First-principles data

[r2SCAN] ScCsS2 [R3m], point defect P_{S} (site 2 of 2), 1/14 substitution: lattice constant a = 3.894 Å, unit-cell parameter c = 23.97 Å, mean dopant-site bond length (CN = 3) = 2.667 Å, ΔV/V (per-atom volumes) = 0.884 %
[HSE06] Zn2TiO4 [P4322], Fe substituting for Zn (4-fold site), 1 in 8: lattice constant a = 6.023 Å, unit-cell parameter c = 8.384 Å, mean dopant-site bond length (CN = 4) = 2.003 Å, ΔV/V (per-atom volumes) = 0.417 %
[r²SCAN+rVV10] MoBr4 (molybdenum tetrabromide) [C2/m], point defect Cl_{Br} (site 1 of 3), 1/24 substitution: lattice constant a = 12.17 Å, b lattice parameter = 6.911 Å, unit-cell parameter c = 8.602 Å, mean dopant-site bond length (CN = 2) = 2.372 Å, ΔV/V (per-atom volumes) = -0.564 %
[r²SCAN+D3(BJ)] InGaSe2 [Pmm2], Cd substituting for Ga (site 2 of 2), 1 in 8: lattice constant a = 3.925 Å, b lattice parameter = 16.23 Å, unit-cell parameter c = 6.827 Å, mean dopant-site bond length (CN = 4) = 2.629 Å, ΔV/V (per-atom volumes) = -0.096 %
[r²SCAN+D3(BJ)] 1T-NbS2 [P-3m1]: lattice constant a = 3.366 Å, unit-cell parameter c = 5.871 Å, D_calc = 4.526 g/cm3, ⟨dNN⟩ = 2.471 Å, mean nearest-neighbour (NN) distance of niobium for a coordination number of 6 = 2.471 Å [expt.: NbS2 (P-3m1): a = 3.42, c = 5.938 Å (film, 293 K, synchrotron powder XRD); NbS2 (phase not stated): density 4.4 g/cm³]
[r2SCAN] Sn3Pb5SSe7 [Pm]: lattice constant a = 7.565 Å, b lattice parameter = 4.297 Å, unit-cell parameter c = 14.33 Å
[r2SCAN] BaCa2Au2 [Cmc21]: lattice constant a = 4.392 Å, b lattice parameter = 14.82 Å, unit-cell parameter c = 9.749 Å, D_calc = 6.401 g/cm3, ⟨dNN⟩ = 3.078 Å, shortest interatomic distance d_min = 2.981 Å
[r2SCAN] ZnCuRhY3Mg3 [P3], point defect Zr_{Y}, 1/9 substitution: lattice constant a = 7.566 Å, unit-cell parameter c = 3.854 Å, mean dopant-site bond length (CN = 11) = 3.101 Å, ΔV/V (per-atom volumes) = -1.425 %
[r2SCAN] B1 gallium nitride, point defect B_{Ga}, 1/27 substitution: lattice constant a = 4.224 Å, mean dopant-site bond length (CN = 6) = 1.972 Å, ΔV/V (per-atom volumes) = 0.508 %
[r2SCAN] IrNb [Pmma], point defect Mo_{Nb} (site 2 of 2), 1/12 substitution: lattice constant a = 13.71 Å, b lattice parameter = 2.849 Å, unit-cell parameter c = 4.845 Å, mean dopant-site bond length (CN = 12) = 2.800 Å, ΔV/V (per-atom volumes) = -0.610 %
[r2SCAN] rock-salt titanium carbide [Fm-3m], point defect Si_{C}, 1/27 substitution: lattice constant a = 4.357 Å, mean dopant-site bond length (CN = 6) = 2.337 Å, ΔV/V (per-atom volumes) = 2.037 %
[r²SCAN+D3(BJ)] Sn4HfSe10 [C2/m], point defect Sb_{Se} (site 4 of 5), 1/20 substitution: lattice constant a = 14.03 Å, b lattice parameter = 3.821 Å, unit-cell parameter c = 14.88 Å, ΔV/V (per-atom volumes) = 1.028 %
[r2SCAN] Fe3Al2Si3 [P-1], Li substituting for Al (15-fold site), 1 in 8: lattice constant a = 4.552 Å, b lattice parameter = 6.269 Å, unit-cell parameter c = 7.420 Å, mean dopant-site bond length (CN = 15) = 2.763 Å, ΔV/V (per-atom volumes) = 0.159 %
[r2SCAN] Al2B2PSb3 [P1]: lattice constant a = 3.900 Å, b lattice parameter = 6.872 Å, unit-cell parameter c = 7.342 Å, D_calc = 4.578 g/cm3, ⟨dNN⟩ = 2.277 Å, mean nearest-neighbour (NN) distance of antimony for a coordination number of 4 = 2.471 Å
[HSE06] MgGe2O5 [C2/c]: lattice constant a = 7.178 Å, b lattice parameter = 8.162 Å, unit-cell parameter c = 6.967 Å, D_calc = 4.627 g/cm3, ⟨dNN⟩ = 1.793 Å, β angle of the conventional unit cell = 118.6 deg
[r2SCAN] CaMgAl4 [F-43m], Cd substituting for Al, 25% Cd: lattice constant a = 7.954 Å, mean dopant-site bond length (CN = 6) = 2.868 Å, ΔV/V (per-atom volumes) = 5.001 %